How well do first-principles methods describe CsFeBr4 (Pnma)?

Volume. Calculations give 36.62 Å³/atom with r2SCAN+U+rVV10. In the lab it is 36.72 Å³/atom (299 K, diffraction).